Computed values

Cu4Sn3Pb5 (P-43m)
functional: HISS
remark: doubtful
electronic density of states near the Fermi level (within about 0.4 eV): 0.513 states/eV per atom
energy of mixing ΔE_mix (reference states: CuSn2 and CuPb2, both in space group Fm-3m): 14.50 meV per atom

LaAl2Si2 (lanthanum aluminum silicide) (No. 164), neutral Al-on-Si antisite, 45-atom cell, from the pure elements
functional: PET-OMat-S (machine-learned potential)
formation enthalpy: 0.83 eV

intermetallic Pt2Ag3 (001) surface (No. 139), 10.3 Å film
functional: hybrid DFT (HSE06)
electronic density of states near the Fermi level (within about 0.2 eV): 0.304 states/eV per atom

MgAg2TeSe4 (Imma)
functional: OFR2
electronic density of states near the Fermi level (within about 0.4 eV): 0.335 states/eV per atom

Ba3CaMg (Cmcm), neutral Mg vacancy, 30-atom cell
functional: DFT (r2SCAN)
electronic density of states near the Fermi level (within about 0.4 eV): 1.387 states/eV per atom

Pb2Ti4O9F2 (C2/m)
functional: HISS
computed max. energy gap near EF: 4.347 eV
computed highest occupied to lowest unoccupied eigenvalue gap: 4.347 eV
measured: band gap = 3.0 eV (powder, UV-visible diffuse reflectance)

intermetallic Y2RhSn (010) surface (No. 11), 3.9 Å film
functional: hybrid DFT (HSE06)
electronic density of states near the Fermi level (within about 0.2 eV): 0.717 states/eV per atom

intermetallic SrMgPd, slab model of the (100) surface, about 8 Å thick
functional: DFT (PBEsol)
lattice parameter a: 4.461 Å
b lattice parameter: 8.630 Å
mean distance to the closest neighbouring atom: 2.794 Å
thickness between the outermost atoms: 6.426 Å

In2AlN2As (100) surface (No. 44), 9.2 Å film
functional: rev-vdW-DF2
remark: doubtful: it includes the strain energy of another functional's geometry
surface energy γ: 1.05 J/m²

intermetallic Sc3Co2Pd (No. 123)
functional: BEEF-vdW
remark: doubtful: it includes the strain energy of another functional's geometry
formation energy: -0.55 eV per atom

intermetallic ScZr9In2 (No. 123), Cd substitutional on In, 1 in 8
functional: r2SCAN+SOC
remark: doubtful: it includes the strain energy of another functional's geometry
ΔE_sub: 0.78 eV

fluorite NpO2 (110) surface, 7.5 Å film
functional: hybrid DFT (HSE06)
maximum site-projected spin moment: 3.012 μB